DFT (PBEsol) predicts that A15 vanadium-gallium (space group Pm-3n) has a density of states within about 0.2 eV of the Fermi level of 1.846 states/eV per atom, a spin polarisation near the Fermi level of -0.55 % and a largest spin moment on one atom of 0.050 μB.
GFN1-xTB (tight binding) gives orthorhombic SiSn (space group Pmma) ((100) plane strained biaxially by -3.6%) a volume of 25.9 Å³ per atom.
DFT (r2SCAN) predicts that Si2N2O (space group Cmc21) (-3% biaxial strain in the (010) plane) has an electron effective mass of 0.46 electron masses.
DFT (PBE) gives MgZn3O4 (space group P3m1) a density of 4.782 g/cm³, a mean distance to the nearest neighbour of 1.999 Å, a lattice constant a of 3.293 Å, a lattice constant c of 10.52 Å and a mean distance from the Mg site to its 4 nearest neighbours of 1.989 Å.
When Ga0.5In0.5As (alloy, F-43m) is measured, the band gap is 0.72 eV (polycrystal, 300 K, direct, n = 5e16 to 2.5e18 cm-3, photoconductivity). PBE+D3(BJ)+SOC gives orthorhombic GaInAs2 (space group Pmc21) (remark: doubtful: so small a gap may close between the k-points) a computed band gap of 0.02 eV.
Experimentally, AlGaCu2Te4 (alloy, I-42d) has a band gap of 1.45 eV (nanostructure). DFT (PBEsol) predicts that tetragonal AlGaCu2Te4 (space group I-4) ((001) plane strained biaxially by +0.5%) has a computed band gap of 0.63 eV.
DFT (r2SCAN) predicts that monoclinic NbTa2TiC4 (space group C2/m) (uniaxial [100] strain of -1%) has a density of states within about 0.2 eV of the Fermi level of 0.310 states/eV per atom, an energy relative to the unstrained cell of 1.737 meV/atom and a uniaxial stress, positive in tension of -4.993 GPa.
hybrid DFT (HSE06) predicts that rhombohedral AlScY2N4 (space group R-3m) ((10-10) biaxial strain, ε_∥ = +1.5%, ε_⊥ = 0) has a computed band gap of 1.35 eV.
DFT (PBE) gives Ti2CN (space group P4/mmm) (+1% biaxial strain in the (001) plane) a density of states at the Fermi level of 0.336 states/eV per atom, a mean Fermi velocity of 5.786 10⁵ m/s, an energy relative to the unstrained cell of 3.911 meV/atom and a mean in-plane stress, positive in tension of 5.909 GPa.
DFT (r2SCAN) gives orthorhombic CuCoSi2 (space group Pmc21) ((001) plane strained biaxially by -1%) a density of states within about 0.2 eV of the Fermi level of 0.270 states/eV per atom.
DFT (PBE) predicts that rhombohedral SnPbPSb (space group R3m) has a lattice constant a of 4.839 Å, a lattice constant c of 19.83 Å, a density of 5.931 g/cm³ and a mean distance to the nearest neighbour of 2.776 Å.
DFT (r2SCAN) predicts that monoclinic NbTaRb2O6 (space group Pm) has an electron effective mass of 0.58 electron masses.
DFT (PBE) predicts that CdZn5O6 (space group Cm) (+1% uniaxial strain along [100]) has a longest distance from O to its first shell of neighbours of 2.212 Å and a mean transverse strain of -0.362 %.
DFT (PBE) gives trigonal C5Si3 (space group P3m1) (P = 2 GPa) a density of 3.288 g/cm³, a mean distance to the nearest neighbour of 1.740 Å and a mean distance from the C site to its 4 nearest neighbours of 1.646 Å.
Experimentally, Nb2O5 (phase not stated) has an electron mass of 3 m_e (density-of-states). DFT (PBE) gives orthorhombic niobium pentoxide (Nb2O5) (space group Pmm2) an electron effective mass of 0.58 electron masses.
TPSS predicts that tetragonal AlCuPt2 (space group P4/mmm) has a density of states within about 0.2 eV of the Fermi level of 0.183 states/eV per atom and a mean Fermi velocity of 6.193 10⁵ m/s.